HfCr3N4 [Pm-3m]
functional: PBEsol
remark: not the ground state
min. optical phonon freq. at Γ (imag. as negative): 133.8 1/cm

B2NAs [P-6m2]
functional: r2SCAN+rVV10
cell volume per atom: 13.5 Å³ per atom

1T-TiTe2 [P-3m1]
functional: PBE+D3(BJ)
DOS within ~0.2 eV of EF: 0.473 states/eV per atom
average Fermi velocity: 4.579 10⁵ m/s

ordered Ge2.5Sn0.5N4 [R-3m]
functional: SevenNet-l3i5+D3(BJ) (machine-learned potential)
E_f: -0.06 eV/atom

marcasite-type RuP2, +3% axial strain in the [100] direction
functional: GW (G0W0@PBE)
computed energy gap: 0.76 eV
measured: unstrained RuP2 (Pnnm): optical gap 0.8 eV (298 K)

AlB6N4Sb3 [Cm]
functional: PBEsol
DOS within ~0.4 eV of EF: 0.165 states/eV per atom

Mn4Ni3Pd [Im-3m]
functional: AM05
DOS within ~0.4 eV of EF: 0.819 states/eV per atom
maximum atom-resolved spin moment: 3.322 μ_B

SnWS4 [Cm]
functional: PBE+D3(BJ)
cell volume per atom: 20.0 Å³ per atom

rutile HfO2
functional: PBEsol
Hill shear modulus: 101.9 GPa
modulus of elasticity (Hill average): 265.9 GPa
elastic stiffness constant C11: 276.8 GPa
elastic stiffness constant C12: 203.1 GPa
elastic stiffness constant C13: 158.3 GPa
measured: HfO2 (P21/c): shear modulus 109.2 GPa (powder, sonic resonance at room temperature); HfO2 (monoclinic, P21/c): Young's modulus 240 GPa (298 K)

Y2O3 [R-3c]
functional: WC
cell volume per atom: 14.4 Å³ per atom
measured: Y2O3 (Ia-3): volume 15.07 Å³/atom (298 K, diffraction)

Mn2Fe3 [Fmmm], +1.2% uniaxial strain along [010]
functional: PBEsol
cell volume per atom: 10.8 Å³ per atom

Pb3GeS4 [P4/mmm]
functional: SevenNet-0 (machine-learned potential)
E_f: -0.41 eV/atom